Computed values

Cu2Sb-type Mn2Sb by DFT (r2SCAN) → cell volume per atom 18.8 Å³ per atom [experiment: volume = 18.17 Å³/atom (diffraction)]
rock-salt SmTe [Fm-3m], 4f electrons in the valence by LDA+U → ΔH_f -1.75 eV per atom